First-principles data

According to DFT (r2SCAN), Co7Ga in Fm-3m has a B_0 of 198 GPa.
According to DFT (r2SCAN), a (111)-oriented LaNiGe2 surface in Cmcm (nonmagnetic calculation) has a surface energy of 1.2 J m-2.
According to DFT (r2SCAN), a (104)-oriented Mg4Ag3Tl surface in P4/mmm has a workfunction of 4.0 eV.
According to DFT (r2SCAN), TaNbO4 in C2/m has a total magnetic moment per atom of 0.0 μ_B/atom.
According to OFR2, CsCl-type HfCo has a V/N of 16 Å^3/atom. As measured, HfCo (Pm-3m) has a volume of 15.84 Å³/atom (diffraction).
According to DFT (r2SCAN), Ba4AgTa3O12 in Im-3m has a total magnetic moment per atom of 0.0 μ_B/atom.
At the DFT (r2SCAN) level, a (10-11)-oriented AlVN2 surface in P63/mmc (remark: may be polar) shows a surface energy of 2.8 J m-2.
According to hybrid DFT (HSE06), K2Ni(CN)4 in P21/c has a calculated minimum direct band gap of 5.04 eV.
According to r2SCAN+rVV10, AcBiSc14Te14 in Cmcm has a calculated VBM–CBM gap of 0.0 eV.
According to DFT (r2SCAN), a (001)-oriented ZrSiTe surface in P4/nmm has a workfunction of 4.9 eV.
According to hybrid DFT (HSE06), Be2W3P4N12 in Cmcm has a calculated minimum direct band gap of 3.18 eV and a calculated band gap in the presence of spin-orbit coupling of 3.04 eV.
At the DFT (r2SCAN) level, a (001)-oriented V24Si24SbAs22Te surface in P4mm shows a surface energy of 0.8 J m-2.
According to DFT (r2SCAN), a (10-11)-oriented LiIrPd3Zn3 surface in R-3m has a r2SCAN-calculated energy of nondissociative adsorption of CH4 of -0.13 eV.
At the DFT (r2SCAN) level, KSbS2 in P1 shows a V/N of 30 Å^3/atom.
According to r2SCAN+rVV10, Cs3(CO3)Cl in R-3c has a V/N of 26 Å^3/atom.
At the r2SCAN+U level, Y7GeW8O32 in P1 shows a V/N of 13 Å^3/atom.
At the hybrid DFT (HSE06) level, CrSnNbO6 in P42nm shows a calculated minimum direct band gap of 3.31 eV.
At the DFT (r2SCAN) level, PaFe4B in P6/mmm shows a formation energy per atom of -0.1 eV per atom.
According to r2SCAN+U+rVV10, La3TiO6 in Cmc21 (remark: the magnetic order is undecided) has a total magnetic moment per atom of 0.1 μ_B/atom.
At the DFT (PBEsol) level, Sc2Nb2AlC2Cl in P63/mmc shows a formation energy per atom of -0.9 eV per atom.
According to DFT (r2SCAN), YScO3 in R-3 has a mass density of 4.63 g/cm³ and a cohesive energy of 7.14 eV per atom. Experiment gives YScO3 (perovskite, Pnma) a density of 4.931 g/cm³ (from unit-cell volume).
According to DFT (r2SCAN), TiSn4Ge3O12 in P-1 has a total magnetic moment per atom of 0.0 μ_B/atom.
At the DFT (r2SCAN) level, Y3NiSb3 in P-3m1 shows a B_0 of 72 GPa.
At the DFT (r2SCAN) level, HfTiNb2C4 in I-4m2 shows a formation energy per atom of -0.8 eV per atom.